cinnabar (HgS) (P3121): calculated and measured properties

### Highest zone-center phonon (calculated without LO-TO splitting)
| source | value | notes |
|---|---|---|
| r2SCAN+rVV10 | 339 cm⁻¹ | calculated |
| expt. | 342 cm⁻¹ | Raman and infrared spectroscopy |
| expt. | 347.6 cm⁻¹ | cinnabar, powder, Raman spectroscopy |

### Electronic dielectric constant
| source | value | notes |
|---|---|---|
| DFT (r2SCAN) | 7.65 | calculated |
| expt. | 6.3 | α, in the basal plane |
| expt. | 7.9 | α, along c |

### Static dielectric constant
| source | value | notes |
|---|---|---|
| r2SCAN+rVV10 | 16.9 | calculated |
| expt. | 20 | cinnabar, at 1 MHz |